Computed values

1. Li2ScBiS4 in C2/m: r2SCAN hole conductivity effective mass (directional harmonic mean) 0.691 m₀
2. SiC in P63/mmc: rSCAN (remark: doubtful: it includes the strain energy of another functional's geometry) E_f 0.5 eV atom⁻¹ [observed: SiC (phase not stated): formation enthalpy = -65.3 kJ/mol (298 K)]
3. 1T-HfSe2 in P-3m1, -1% (0001) biaxial strain: PBE0 theoretical lowest direct band-gap energy E_dir 2.726 eV [observed: unstrained HfSe2 (1T, P-3m1): smallest direct gap = 2.02 eV (reflectivity)]
4. Al5PAs4 in R3m: PBEsol average volume per atom 22 Å3/atom
5. NbSnSe4, 2D form: PBE average nearest-neighbour interatomic distance 2.637 Å, distance between the outermost atomic planes 3.147 Å, a-axis lattice constant 3.668 Å, lattice parameter b 6.784 Å, average Se-site bond length (3 nearest neighbors) 2.695 Å
6. delta-HfN: PBE+SOC near-Fermi-level density of states (DOS, window half-width ≈ 0.2 eV) 0.305 states/eV per atom, mean magnitude of the group velocity on the Fermi surface 10.66 10⁵ m/s
7. In3Ga2As5 in Cm: PBE shortest As–X distance (X in the first shell) 2.488 Å, maximum first-shell As–neighbour separation r_max 2.687 Å
8. InGaB2N4 in P-42m: SevenNet-l3i5+D3(BJ) (machine-learned potential) bulk modulus 211 GPa
9. EuGeN2 in P3m1, +2.4% uniaxial strain along [1-100]: r2SCAN total magnetic moment per atom 1.7 μ_B/atom
10. SrRuO3 in Imma: PW91 total magnetic moment per atom 0.4 μ_B/atom [observed: SrRuO3 (orthorhombic): saturation moment per atom = 0.28 μB (low temperature)]
11. BiAsSeTe2 in R3m: optB88-vdW (remark: doubtful: the gap is so narrow that the bands may be inverted) electron effective mass m* 0.08 m₀
12. SrHfO3 in Cmcm: r2SCAN theoretical lowest direct band-gap energy E_dir 4.579 eV [observed: SrHfO3 (Pnma): band gap = 6.1 eV (film, spectroscopic ellipsometry)]